Simulation summary

- hexagonal AlB₂N₃ (P-6m2), under an applied pressure of 6 GPa: PBEsol+D3(BJ) cell volume per atom 8.9 Å3/atom
- trigonal Zr₂TiO₆ (P-3m1): DFT-PBE cell volume per atom 10.6 Å3/atom
- trigonal InAsO₄ (indium orthoarsenate) (P3₁21), (0001) plane strained biaxially by +0.8%: DFT-PBEsol cell volume per atom 15.1 Å3/atom
- tetragonal LaRu₂Ge₂ (I4/mmm), under an applied pressure of 8 GPa: DFT (LDA) cell volume per atom 17.1 Å3/atom
- cubic strontium titanium trioxide (Pm-3m), under uniaxial strain of +1% in the [110] direction: r2SCAN+rVV10 cell volume per atom 11.9 Å3/atom; vs experiment: unstrained SrTiO3 (Pm-3m): volume 11.91 Å³/atom (diffraction)
- simple cubic germanium (Pm-3m): vdW-DF cell volume per atom 22.4 Å3/atom; vs experiment: Ge (Fd-3m): volume 22.64 Å³/atom (298 K, diffraction)
- trigonal Ga₄Te₂SeS (P3m1): SevenNet-0+D3(BJ) (machine-learned potential) cell volume per atom 26.2 Å3/atom
- trigonal HfZr₂CN₂ (P3m1), (11-20) plane strained biaxially by -1%: DFT-PBE cell volume per atom 12.1 Å3/atom
- orthorhombic TaW (Cmmm): DFT-PBE cell volume per atom 17.0 Å3/atom
- rhombohedral Sc₂BiAlO₆ (R3), under uniaxial strain of -1% in the [0001] direction: WC cell volume per atom 11.9 Å3/atom
- TiNbTa2Si8 (C222), -3.6% biaxial strain in the (010) plane: DFT-PBE cell volume per atom 13.9 Å3/atom
- NiAs-type nickel bismuthide, under uniaxial strain of -2% in the [0001] direction: optB88-vdW cell volume per atom 19.8 Å3/atom